Computed values

crystal & symmetry & case & measured & method & remark & result \\
\hline
ZnWO$_{4}$ & P2/c & -1% uniaxial strain along [010] & - & DFT (LDA) & - & calculated E$_{g}$^dir 2.722 eV \\
TaNi$_{6}$Sn & P4/mmm & -1% biaxial strain in the (110) plane & - & DFT (LDA) & - & density of states N(E) averaged over approximately E$_{F}$ ± 0.2 eV 0.556 states/eV per atom \\
Bi$_{2}$PS & R$\bar{3}$m & - & - & optB88-vdW & - & lowest zone-center optical phonon frequency (negative if imaginary) 56.81 cm⁻¹ \\
Sn$_{2}$SSe & I4$_{1}$/amd & at 2 GPa & - & WC & - & calculated E$_{gap}$ 0.00 eV \\
β-BaHfP$_{2}$O$_{8}$ & - & - & - & DFT-r2SCAN & - & volume per atom 14.9 Å³ per atom \\
Ca2Ir3Si & R-3m & - & - & DFT-PBEsol & - & elastic constant C$_{33}$ 251.7 GPa; elastic constant C$_{44}$ 47.13 GPa; orientationally averaged unscreened plasma frequency 3.752 eV; unscreened plasma energy in the basal plane 3.470 eV; Drude ħω_p (c-axis component) 4.260 eV; ⟨ρλ⟩ (orientational average) 14.80 10⁻¹⁶ Ω m² \\
LiLuC$_{2}$O$_{6}$ & R$\bar{3}$ & +0.8% uniaxial strain along [0001] & - & DFT-HSE06 & - & calculated E$_{g}$^dir 7.098 eV \\
Y3Rh2Ag & P4/mmm & on the lattice of Sc3Rh2Ag & - & DFT-PBEsol & - & intrinsic resistivity at 300 K 15.3 μΩ cm \\
Ni$_{2}$In & Fd$\bar{3}$m & - & - & PET-OMat-S (machine-learned potential) & - & Voigt–Reuss–Hill shear modulus 37.11 GPa; polycrystalline Young's modulus (Hill) 101.9 GPa; elastic constant C$_{11}$ 172.3 GPa; elastic constant C$_{12}$ 113.7 GPa; elastic constant C$_{44}$ 43.47 GPa; Poisson's ratio (Hill) 0.372 \\
ZrNbC$_{2}$ & R$\bar{3}$m & - & - & MS2 & doubtful: it includes the strain energy of another functional's geometry & heat of formation -0.80 eV/atom \\
BaAlGaB2O7 & R3 & +2.4% uniaxial strain along [11-20], other dimensions held & - & DFT-r2SCAN & without LO-TO splitting & maximum zone-center phonon frequency (no LO-TO splitting) 1281 cm⁻¹ \\
Cs$_{2}$NaInI$_{4}$ & P2/m & - & - & DFT (LDA) & doubtful: it includes the strain energy of another functional's geometry & heat of formation -1.39 eV/atom \\
BeS & P4$_{2}$/mnm & +0.5% uniaxial strain along [001] & unstrained BeS (F-43m): band gap = 5.5 eV & DFT (LDA) & - & calculated E$_{gap}$ 3.01 eV \\
SnZn$_{3}$TeSe$_{3}$ & Pm & - & - & DFT-HSE06 & - & heat of formation -0.59 eV/atom \\
Zn3V2O8 & Cmce & - & band gap = 2.96 eV (powder, UV-vis absorption edge with integrating sphere) & DFT-PBEsol & - & calculated E$_{gap}$ 2.69 eV \\
Ta$_{2}$V$_{4}$C$_{3}$N$_{3}$ & P3m1 & on the lattice of Ta2Nb4C3N3 & - & DFT-HSE06 & - & density of states N(E) averaged over approximately E$_{F}$ ± 0.4 eV 0.446 states/eV per atom \\
CuAlO$_{2}$ & Pna2$_{1}$ & - & CuAlO2 (delafossite 3R, R-3m): hole mass = 0.9 m_e (single crystal, in the basal plane, 300 K, ARPES) & DFT-r2SCAN & doubtful & harmonic average of the effective mass of holes over crystal directions 5.990 m₀ \\
Sr$_{3}$CaMg$_{6}$Ga$_{2}$ & R3m & - & - & DFT-r2SCAN & - & heat of formation -0.19 eV/atom \\
chalcopyrite LiInS2 & I-42d & - & - & DFT (LDA) & doubtful: it includes the strain energy of another functional's geometry & heat of formation -1.02 eV/atom \\
Pt$_{2}$CuLi & Pmmm & on the lattice of Pt2CuZn & - & TM & - & density of states N(E) averaged over approximately E$_{F}$ ± 0.2 eV 0.732 states/eV per atom; average Fermi velocity 3.940 10⁵ m/s \\
AgScGeO4 & I-4 & - & - & DFT-r2SCAN & - & average electron effective mass 0.55 m₀ \\
NaAg2AlCl6 & R3 & - & - & DFT-HSE06 & - & calculated E$_{g}$^dir 4.353 eV \\
BaSrPtI & P2$_{1}$/m & - & - & HSEsol & - & volume per atom 34.1 Å³ per atom \\
ScRuCoIn & F$\bar{4}$3m & - & - & DFT-HSE06 & - & calculated E$_{gap}$ 0.00 eV \\